{"compound": "Sr2CaWO6", "space_group": "P21/c", "measured": "band gap 3.51 eV (double perovskite, powder, optical gap quoted from earlier work)", "method": "PBE0", "calculated Eg^dir [eV]": 5.52, "mass density [g cm⁻³]": 5.94, "energy above the convex hull of competing phases [meV atom⁻¹]": -43}